First-principles data

Calculations on kagome-staircase nickel orthovanadate with a test of r²SCAN+U's magnetic order (no splitting calculated) yield a HSE06 mean altermagnetic band splitting of 0.000 eV.
Calculations on ZnTa2B2 (#139) (no spin) with DFT-r2SCAN yield a crystal density of 11.76 g/cm3, a cohesive energy of 5.67 eV atom⁻¹ and a density of states at the Fermi level of 0.72 per eV per atom.
Calculations on PdTl2Cl4 (#123) with r²SCAN+rVV10 yield a ΔHf of -1.0 eV atom⁻¹.
Calculations on zircon gadolinium vanadate with r²SCAN+U yield a cell volume per atom of 14 Å³ per atom. Experiment gives it a volume of 13.86 Å³/atom (293 K, diffraction).
With DFT-r2SCAN, we obtain for Cd2PtEuGe (#107) a G of 23 GPa and an E-modulus of 62 GPa.
Calculations on TaIrBa2S6 (#164) (start: r²SCAN) with GW (G0W0 from r²SCAN) yield a theoretical energy gap of 1.8 eV.
Calculations on Li3ZnScS4 (Pm) with DFT-r2SCAN yield a crystal density of 2.65 g/cm3, a signed distance to the hull of all other phases (positive above) of 71 meV per atom and a cohesive energy of 4.00 eV atom⁻¹.
Calculations on SnMg4P4 (#215) with DFT-r2SCAN yield a crystal density of 2.71 g/cm3, a signed distance to the hull of all other phases (positive above) of 203 meV per atom, a cohesive energy of 3.07 eV atom⁻¹ and a density of states at the Fermi level of 0.05 per eV per atom.
Calculations on orthorhombic PdS2 (Pbca) with r²SCAN+rVV10 yield a cell volume per atom of 19 Å³ per atom. Experimentally, PdS2 (Pbca) has a volume of 18.99 Å³/atom (diffraction).
With r²SCANh, we obtain for CuLa3GeS7 (#173) a theoretical energy gap of 2.7 eV. Experiment gives CuLa3GeS7 (P63) a band gap of 2.57 eV (hexagonal, approximate value).
Calculations on Ga3Ti2 (#83) with DFT-r2SCAN yield a B0 of 119 GPa.
Calculations on CsIClF3 (#71) with r²SCAN+rVV10 yield a net magnetic moment μ of 0.0 μB/atom.